DFT results

crystal; symmetry; system; theory; remark; volume [Å³/atom]; measured
Pb2SeTe; Pm; +3% biaxial strain in the (010) plane; GFN1-xTB (tight binding); -; 29.2; -
rutile VO2; P42/mnm; -; DFT (PBE); -; 10.0; volume = 9.77 Å³/atom (diffraction)
MnNi; P-6m2; -; MACE-MPA-0 (machine-learned potential); not the ground state; 11.0; MnNi (P4/mmm): volume = 11.89 Å³/atom (diffraction)
orthorhombic Fe3Co2Ni7; Pmm2, orthorhombic; -; MACE-MPA-0 (machine-learned potential); -; 11.2; -
alpha-Al2O3; -; pressure: 7.5 GPa; rigid-ion Morse (force field); -; 8.1; Al2O3 (R-3c) at ambient pressure: volume = 8.49 Å³/atom (298 K, diffraction)
CdZnO2; P3m1; +1% uniaxial strain along [0001]; DFT (PBEsol); -; 13.9; -
monoclinic Sn2GeSi5; Pm, monoclinic; +3% (100) biaxial strain; GFN1-xTB (tight binding); -; 25.2; -
tetragonal CaNi2P2; I4/mmm, tetragonal; +3.6% axial strain in the [001] direction; DFT (PBEsol); -; 14.0; -
spinel ZnCr2S4; Fd-3m, cubic; -1% axial strain in the [001] direction; PET-OMat-S (machine-learned potential); -; 18.0; unstrained ZnCr2S4 (Fd-3m): volume = 17.78 Å³/atom (diffraction)
trigonal Cs2TiF6; P-3m1, trigonal; -1.5% (0001) biaxial strain; WC; -; 17.7; unstrained Cs2TiF6 (P-3m1): volume = 18.59 Å³/atom (295 K, diffraction)
cubic CaTiO3; Pm-3m, cubic; -; optB86b-vdW; -; 11.5; CaTiO3 (Pnma): volume = 11.17 Å³/atom (diffraction)
ZnF2; Fm-3m; -; r2SCAN meta-GGA; -; 10.4; ZnF2 (P42/mnm): volume = 11.56 Å³/atom (diffraction)
tetragonal BaSnTi2O6; P4/mmm, tetragonal; -; DFT (PBE); -; 12.7; -
tetragonal SrZrO3; -; -; DFT (PBEsol); -; 13.7; SrZrO3 (Pnma): volume = 13.79 Å³/atom (diffraction)
MgZn2O3; P-3m1; +3% biaxial strain in the (0001) plane; rigid-ion Morse (force field); -; 9.6; -
cubic CuCr4VS8; F-43m, cubic; -3% (001) biaxial strain; DFT (PBE); not the ground state; 17.1; -
K8SeS3; Pm-3m; -; DFT (PBE); -; 35.7; -
rhombohedral AgSn; R-3m, rhombohedral; -; DFT (PBEsol); -; 21.1; -
tetragonal AlTaO4; P-4m2, tetragonal; pressure: 16 GPa; PET-OMat-S+D3(BJ) (machine-learned potential); -; 9.2; AlTaO4 (C2/m) at ambient pressure: volume = 11.73 Å³/atom (diffraction)
rhombohedral Sn3Si4Ge7; R3m, rhombohedral; +0.5% (0001) biaxial strain; r2SCAN meta-GGA; -; 24.6; -
orthorhombic In3Al2As2Sb3; Imm2, orthorhombic; -; PET-OMat-S (machine-learned potential); -; 31.1; -
orthorhombic Li12Bi4SO11; Amm2, orthorhombic; -; MACE-MPA-0 (machine-learned potential); -; 13.2; -
tetragonal V2O5; I4/mmm, tetragonal; pressure: 2.5 GPa; PET-OMat-S (machine-learned potential); -; 15.7; V2O5 (Pmmn) at ambient pressure: volume = 12.65 Å³/atom (diffraction)
hexagonal SiC; P-6m2, hexagonal; -; r2SCAN meta-GGA; -; 9.0; SiC (R3m): volume = 10.35 Å³/atom (diffraction)
Al2CoCu; P4/mmm; -; DFT-LDA; -; 11.6; -
GaAlN2; P3m1; +1% biaxial strain in the (0001) plane; r2SCAN meta-GGA; -; 11.1; -
orthorhombic SnSi2Ge3; Imm2, orthorhombic; +0.5% axial strain in the [001] direction; SevenNet-0 (machine-learned potential); -; 24.1; -
SnGe3O8; C2/m; +1% biaxial strain in the (001) plane; rigid-ion Morse (force field); -; 10.1; -
trigonal WMoSe3Te; P3m1, trigonal; -4.5% axial strain in the [1-100] direction; rev-vdW-DF2; -; 21.1; -
monoclinic Ag4CuNiSn2; Pm, monoclinic; -1.2% (001) biaxial strain; MACE-MPA-0 (machine-learned potential); -; 17.4; -
GeSSe; P3m1; -; PBE+D3(BJ); -; 20.7; -
trigonal SnSSe; P-3m1, trigonal; -; PET-MAD-S 1.6+D3(BJ) (machine-learned potential); -; 24.4; -